First-principles data

compound; space group; case; method; remark; formation enthalpy [eV atom⁻¹]; experiment
Nb2WTaMo; Amm2; -; PET-OMat-S (machine-learned potential); -; -0.1; -
Sb2STe2; R3m, no. 160; 2D sheet, 1-layer-thick film; r²SCAN+rVV10; doubtful: it includes the strain energy of another functional's geometry; -0.1; -
lead zirconium tin oxide (Pb3ZrSn2O9); Amm2, no. 38; -; r2SCAN; -; -2.0; -
Si4C3Sn; Pm, no. 6; -; optB86b-vdW; doubtful: it includes the strain energy of another functional's geometry; 0.5; -
Sr2ScVO6; I4/m; -; LDA; doubtful: it includes the strain energy of another functional's geometry; -3.5; -
HgCd2SeTe2; Imm2, no. 44; -; LDA; doubtful: it includes the strain energy of another functional's geometry; -0.2; -
intermetallic FePt2Ni2; R-3m, no. 166; -; MACE-MPA-0 (machine-learned potential); -; 0.0; -
O3-NaCoO2; R-3m; -; LDA; doubtful: it includes the strain energy of another functional's geometry; -1.6; -
scandium aluminate; R3c, no. 161; -; r²SCAN+rVV10; -; -3.6; -
ordered Ge0.25Si0.75O2; Cmmm, no. 65; -; PBEsol+D3(BJ); -; -2.6; -
BiSb3Se3Te3; Cm; sheet, 1 layer; rev-vdW-DF2; -; -0.1; -
tantalum niobium oxide (TaNbO5); C2/m, no. 12; -; r2SCAN; -; -3.0; -
ordered NiGe0.5Si0.5; P2_1/m, no. 11; -; PBE; -; -0.4; -
intermetallic TaNiAl2; I-4m2, no. 119; -; PW91; doubtful: it includes the strain energy of another functional's geometry; -0.2; -
yttrium pyrogermanate; C2/m, no. 12; -; PBEsol; -; -2.7; -
HfTi2CN2; I4/mmm, no. 139; -; PBE; doubtful: it includes the strain energy of another functional's geometry; -1.5; -
Sc9B3In2Sn; P-3m1, no. 164; -; PBEsol; -; -0.5; -
AsP; R3m, no. 160; -; LDA; doubtful: it includes the strain energy of another functional's geometry; 0.0; -
W3GeSi5; Fmm2; -; LDA; doubtful: it includes the strain energy of another functional's geometry; -0.3; -
W3SeS5; -; 2D sheet; PBEsol; -; -0.8; -
indium gallium aluminum phosphide (In3GaAl2P6); P1, no. 1; -; PBE; -; -0.4; -
titanium niobium carbide (TiNbC2); P2/m, no. 10; -; AM05; doubtful: it includes the strain energy of another functional's geometry; -0.8; -
W3ReS4Se4; R3m, no. 160; -; PBE+D3(BJ); -; -0.6; -
pyrite-type PdS2; Pa-3; -; PBE; -; -0.2; PdS2 (Pbca): formation enthalpy = -78 kJ/mol (give or take 0.044, at 298 K)